Simulation summary

r2SCAN+rVV10 run on MoTe2, 2D sheet finished: valence band maximum below the vacuum level = 5.04 eV
rev-vdW-DF2 run on GaSe, 2D sheet, 180°-twisted bilayer with Se in the hollow position finished: theoretical direct band gap = 1.386 eV
DFT-PBEsol run on CuPt-ordered InAs0.5Sb0.5 finished: V/N = 31.4 Å³/atom
HSE06@PBE run on ordered In0.5Ga0.5Te, 2D sheet, two monolayers stacked with a 180° twist, tellurium above tellurium finished: theoretical band-gap energy = 1.65 eV
DFT-PBE run on rocksalt AlAs finished: V/N = 18.7 Å³/atom; vs experiment: AlAs (F-43m): volume = 22.67 Å³/atom (diffraction)
EAM (force field) run on Co2Pt3PdNi2 [No. 25] finished: V/N = 12.8 Å³/atom
DFT (LDA) run on NaAgIn2Se4 [No. 7], superlattice with 2/2 periodicity finished: hole effective mass m_h* harmonically averaged over directions = 0.199 m_e
PBE+D3(BJ) run on Bi2Te3, 2D sheet finished: electron affinity = 4.30 eV
PBEsol+D3 run on BiSbSe2Te, 2D sheet, parallel bilayer, Se-on-Sb stacking (remark: doubtful: it includes the strain energy of another functional's geometry) finished: interlayer binding energy of the bilayer = 0.368 J/m²
DFT-HSE06 run on BiSbSeTe2, 2D sheet, 2L, θ = 180°, Te atop Se (remark: doubtful) finished: electron affinity = 4.26 eV
PBE+D3(BJ) run on NaInI4 [No. 156] finished: theoretical band-gap energy = 0.00 eV
HSE06@PBE run on Cs2PtC2 [P-3m1] finished: theoretical band-gap energy = 2.04 eV